Computed values

Crystal; Symmetry; Case; Functional; Remark; Result; observed
barium manganese oxide Ba₂MnO₃; P3̄m1; -; rigid-ion Morse (force field); -; average volume per atom 17.0 Å³/atom; Ba2MnO3 (Cc): volume = 17.88 Å³/atom (diffraction)
SnSiGeO6; P1; +2.4% biaxial strain in the (010) plane; HSE06@PBE; -; computed band gap 4.85 eV; -
PtCu₃ intermetallic; Pm3̄m; +1.5% [110] uniaxial strain; rVV10; -; "density of states within about 0.2 eV of the Fermi energy 0.463 states/eV per atom; total energy per atom referenced to zero strain 1.219 meV atom⁻¹; longitudinal stress in uniaxial tension (+) or compression (−) 1.930 GPa"; -
C₅H₅N₃S; P1̄; -; r2SCAN+rVV10; -; computed band gap 2.09 eV; -
Ag2Pd2SbAs; P4mm; on the lattice of Rh2Pd2SbAs; vdW-DF-cx; -; density of states within about 0.2 eV of the Fermi energy 0.373 states/eV per atom; -
Co₅Ga₆ intermetallic; Immm; +1% [100] uniaxial strain; PBEsol; -; "density of states within about 0.4 eV of the Fermi energy 0.544 states/eV per atom; total energy per atom referenced to zero strain 0.877 meV atom⁻¹; longitudinal stress in uniaxial tension (+) or compression (−) 2.379 GPa"; -
IrRu₇ intermetallic; Fm3̄m; -; r2SCAN; -; density of states within about 0.2 eV of the Fermi energy 0.957 states/eV per atom; -
C₁₆H₄Br₄N₄; P1̄; +2.4% equibiaxial strain in (100); rVV10; -; computed band gap 1.50 eV; -
Be₈CoIrAl₂ intermetallic; P4̄m2; +0.5% [100] uniaxial strain; PBEsol; doubtful; electron effective mass m* 0.38 mₑ; -
FeNbBC; P4/nmm; -; HSE06; doubtful: it includes the strain energy of another functional's geometry; formation energy per atom -0.20 eV/atom; -
YPt₄Ag intermetallic; F4̄3m; using the CaPt₄Ag cell parameters; HSE06; -; density of states within about 0.2 eV of the Fermi energy 0.510 states/eV per atom; -
CsO3Cl; R3m; -; AM05; -; average volume per atom 19.2 Å³/atom; volume = 19.67 Å³/atom (298 K, diffraction)
Hf₃Rh₂PdAl₃ intermetallic; P6̄2m; -3% equibiaxial strain in (0001), other strain components zero; PBEsol; -; "density of states within about 0.2 eV of the Fermi energy 0.428 states/eV per atom; avg. in-plane stress (+ = tension) -12.48 GPa"; -
Pb₄SbAsBr₂; I4̄m2; +1.5% equibiaxial strain in (001); r2SCAN; -; "total energy per atom referenced to zero strain 4.081 meV atom⁻¹; avg. in-plane stress (+ = tension) 1.312 GPa"; -
Y2FeC2; C2/m; -; MS-PBEl; doubtful: the cells may be in different spin or electronic states, so their differences needn't come from the stated change; net magnetization 0.22 μB per atom; -
C₂₂H₁₂S₂; P2₁; shear strain of +4.5% between the [010] and [100] directions; rVV10; doubtful: the cells may differ in a second way, such as a distortion that only some of them made, so their differences needn't come from the stated change; electron effective mass m* 1.57 mₑ; -
MnGa₄ intermetallic; Im3̄m; shear strain of +4.5% between the [110] and [001] directions; SevenNet-l3i5 (machine-learned potential); not the ground state; "total energy per atom referenced to zero strain 4.964 meV atom⁻¹; τ 2.009 GPa"; -
zirconium tantalum silicide ZrTa₂Si₂; P4/mbm; -; PBEsol; -; formation energy per atom -0.70 eV/atom; -
Hf3VRh4; I4/mmm; -; PET-OMat-S (machine-learned potential); -; lowest zone-centre optic mode frequency (negative when imaginary) -76.98 1/cm; -
silver cadmium aluminum telluride AgCdAlTe₃; Cm; -; GW (G0W0@HSE06); -; computed band gap 1.61 eV; -
KHF2; C2/m; on the lattice of TlHF2; LC-ωPBE; -; computed lowest direct band-gap energy E_dir 13.72 eV; -
Ag₂BaSiSe₂Te₂; Fmm2; +2% [001] uniaxial strain; HSE06; -; average volume per atom 29.7 Å³/atom; -
TaPd intermetallic; P4/mmm; -; PBEsol; -; "density of states within about 0.2 eV of the Fermi energy 0.746 states/eV per atom; average electron speed at the Fermi level 5.392 10⁵ m/s; Hill-averaged shear modulus GH 86.18 GPa; polycrystalline Young's modulus (Hill) 229.8 GPa; elastic stiffness coefficient c11 414.2 GPa; elastic stiffness coefficient c12 109.0 GPa"; -
barium strontium vanadium oxide Ba₃Sr₂V₅O₁₄; P1; -; r2SCAN; -; net magnetization 0.29 μB per atom; -